Simulation summary

K6OTe2 (P-3m1)
functional: PET-OMat-S (machine-learned potential)
remark: without LO-TO splitting
top optical phonon: 272 cm⁻¹

O2ScSn (R-3m)
functional: DFT-PBEsol
density of states within about 0.2 eV of the Fermi level: 0.105 states/eV per atom
shear modulus (Hill average): 54.60 GPa
Young's modulus (Hill average): 143.1 GPa
elastic constant C11: 222.4 GPa
elastic constant C12: 81.02 GPa
elastic constant C13: 54.76 GPa

eta-AuSn4 (Ccce)
functional: DFT-r2SCAN
volume: 26 Å³ per atom
measured: AuSn4 (Aea2): volume = 24.84 Å³/atom (diffraction)

AlGa2N3 (P3m1), P = 20 GPa
functional: MS-PBEl
calculated band gap: 3.0 eV
measured: AlGa2N3 (alloy, P63mc): band gap = 4.09 eV (film, photoluminescence peak)

Al2AsCuTe2 (I-4m2)
functional: GW (G0W0@r2SCAN)
calculated band gap: 1.6 eV

C6Si5Ti (P3m1)
functional: DFT-PBEsol
remark: doubtful: two programs disagree under PBEsol
lattice thermal conductivity along the c axis at 300 K: 37.16 W/(m K)

NiAl (P213)
functional: DFT-PBEsol
electron-phonon coupling constant λ: 0.160
electrons' mean free path at 300 K: 12.94 nm

chalcopyrite GeP2Zn (I-42d), ε_biax = +0.5% in the (110) plane
functional: DFT-PBEsol
volume: 20 Å³ per atom
measured: unstrained GeP2Zn (I-42d): volume = 20.05 Å³/atom (diffraction)

BeCl2 (I-42d)
functional: WC
volume: 21 Å³ per atom
measured: BeCl2 (Ibam): volume = 22.58 Å³/atom (diffraction)

CuTa3W2 (P4/mmm)
functional: DFT-HSE06
lowest optical phonon at the zone centre (negative if imaginary): 61.66 cm⁻¹

ordered BaS0.25Se0.75 (Pmmm)
functional: PET-MAD-S 1.6 (machine-learned potential)
shear modulus (Hill average): 25.29 GPa
Young's modulus (Hill average): 62.83 GPa
Poisson's ratio (Hill average): 0.242
longitudinal speed of sound in a polycrystal: 3.950 km/s
transverse speed of sound in a polycrystal: 2.304 km/s
elastic Debye temperature: 231.2 K

α-PbO2-type GeO2 (Pbcn), +5.4% shear strain between [001] and [010]
functional: DFT-HSE06
remark: without LO-TO splitting
top optical phonon: 841 cm⁻¹
measured: unstrained GeO2 (rutile, P42/mnm): highest zone-centre phonon = 870 cm⁻¹ (B2g Raman)